Simulation summary

When GaLi3 in Fm-3m is calculated with PBE, the volume is 16.2 Å³/atom.
When low quartz (SiO2) is calculated with BKS (force field), the volume is 12.7 Å³/atom. When SiO2 (P3121) is measured, the volume is 12.58 Å³/atom (diffraction).